Crystal & Space group & Method & Remark & Result & experiment \\
\hline
TiIrSi & Pnma, orthorhombic & linear response in r2SCAN & - & total EPC strength 0.87 & - \\
AcBiF$_6$ & Pm$\bar{3}$, cubic & r2SCAN & - & ΔE$_f$ -3.4 eV per atom & - \\
TlAlS$_2$ & C2/c, monoclinic & r2SCAN & - & ion-clamped dielectric constant 5.70 & - \\
LiScS$_2$ & R$\bar{3}$m, rhombohedral & r2SCAN+rVV10 & - & crystal density 2.72 g/cm3; E$_{hull}$ (compound itself excluded from the hull) -90 meV/atom; cohesive energy 5.04 eV per atom & - \\
arsenopyrite-type RuSbS & - & HSE06 & - & calculated band gap 1.5 eV & - \\
monoclinic molybdenum dioxide & - & PBEsol & - & cell volume per atom 11 Å3/atom & volume = 10.83 Å³/atom (diffraction) \\
Sb$_2$O$_3$ (antimony trioxide) & Pnma, orthorhombic & r2SCAN & - & m$_h$* along the heaviest direction 7.85 m₀; energy separation to the next band at the valence band maximum 0.24 eV; smallest splitting between the lowest and next conduction bands near the conduction band minimum 0.00 eV; minimum VB1–VB2 splitting over states near the VBM 0.00 eV; splitting between the spin-up and spin-down conduction band minima 0.00 eV; abs(E$_v$↑ − E$_v$↓) 0.00 eV & - \\
LiNbMoO$_6$ & R3, rhombohedral & r2SCAN & without LO-TO splitting & highest optical phonon frequency at Γ 953 cm-1 & - \\
ZnGeSbP & Pna2$_1$, orthorhombic & r2SCAN+rVV10 & - & ΔE$_f$ -0.1 eV per atom & - \\
Nb2Te3 & C2/m & r2SCAN+rVV10 & - & cell volume per atom 25 Å3/atom & - \\
CaMgTl & P$\bar{6}$2m, hexagonal & r2SCAN & - & solar absorptance α$_s$ (flat surface) 36 %; plasmonic quality factor −ε$_1$/ε$_2$ at 300 nm 0.97; spectral reflectance at 300 nm 56 %; daylight transmittance at a film thickness of 10 nm 26 %; 300 nm reflectivity contrast between light polarizations 1 points & - \\
Cs2PtHgCd & Immm & PBEsol & - & 300 K nanowire resistivity for a square cross section 8 nm on a side 29.2 μΩ cm & - \\